DFT-PBEsol predicts that Ac2O3 in C2/m, no. 12 has a mean atomic volume of 18.1 Å³ per atom. In experiments on Ac2O3 (P-3m1), the volume is 18.16 Å³/atom (diffraction).
r2SCAN+rVV10 predicts that Rb3Cu5Se5 in P4/nmm, no. 129 has a mean atomic volume of 22.5 Å³ per atom.
DFT-r2SCAN predicts that Co10Al3B8 in Immm, no. 71 has a mean atomic volume of 8.7 Å³ per atom.
rev-vdW-DF2 gives cryptohalite ((NH4)2SiF6) in Fm-3m a mean atomic volume of 8.1 Å³ per atom. In the lab, (NH4)2SiF6 (P63mc) shows a volume of 8.50 Å³/atom (290 K, diffraction).
r2SCAN+U gives Nb2V4O9 in P-3c1, no. 165 a mean atomic volume of 10.9 Å³ per atom.
DFT-r2SCAN predicts that LiSr4CeCd4As7 in R3m, no. 160 has a mean atomic volume of 26.2 Å³ per atom.
r2SCAN+rVV10 gives HgSe2 in C2/c a mean atomic volume of 27.5 Å³ per atom.
DFT-r2SCAN predicts that SrCa3Al2Si6 in P-3m1 has a mean atomic volume of 22.2 Å³ per atom.
DFT-r2SCAN predicts that Ba2Pd2Au in Cmce, no. 64 has a mean atomic volume of 26.5 Å³ per atom.
DFT-r2SCAN predicts that ZnSc8Ti9N18 in C2/m, no. 12 has a mean atomic volume of 10.2 Å³ per atom.
DFT-r2SCAN gives pyrite-type MgTe2 in Pa-3 a mean atomic volume of 29.6 Å³ per atom. As measured, it has a volume of 28.89 Å³/atom (diffraction).
r2SCAN+U predicts that FeIn3O6 in Ia-3, no. 206 has a mean atomic volume of 12.4 Å³ per atom.
DFT-PBEsol predicts that AlTi2O4 in Fd-3m, no. 227 has a mean atomic volume of 10.1 Å³ per atom.
DFT-r2SCAN gives LiLuSn in F-43m a mean atomic volume of 27.2 Å³ per atom.
DFT-r2SCAN gives ZnIn8Pb2 in P4/mmm, no. 123 a mean atomic volume of 26.8 Å³ per atom.
DFT-HSE06 gives Al4Rh2O9 in P-3c1, no. 165 a mean atomic volume of 9.1 Å³ per atom.
DFT-r2SCAN predicts that Hf2TiO6 in P21/c, no. 14 has a mean atomic volume of 11.0 Å³ per atom.
DFT-r2SCAN gives Be2Ge2As3P in C2, no. 5 a mean atomic volume of 19.2 Å³ per atom.
DFT-r2SCAN predicts that NiO2 in Pbcn has a mean atomic volume of 8.5 Å³ per atom.
DFT-r2SCAN gives Li2BeGeS4 in I-42m, no. 121 a mean atomic volume of 18.1 Å³ per atom.
DFT-r2SCAN predicts that ScNbO4 in P-421m, no. 113 (non-spin-polarized) has a mean atomic volume of 11.9 Å³ per atom.
DFT-r2SCAN gives TlSe in I4/mmm, no. 139 a mean atomic volume of 27.4 Å³ per atom. Experiment gives TlSe (I4/mcm) a volume of 28.02 Å³/atom (diffraction).
DFT-r2SCAN predicts that V6GaSi in Pm-3, no. 200 has a mean atomic volume of 13.1 Å³ per atom.
r2SCAN+rVV10 gives BeCl2 in P-4m2, no. 115 a mean atomic volume of 19.4 Å³ per atom. When BeCl2 (Ibam) is measured, the volume is 22.58 Å³/atom (diffraction).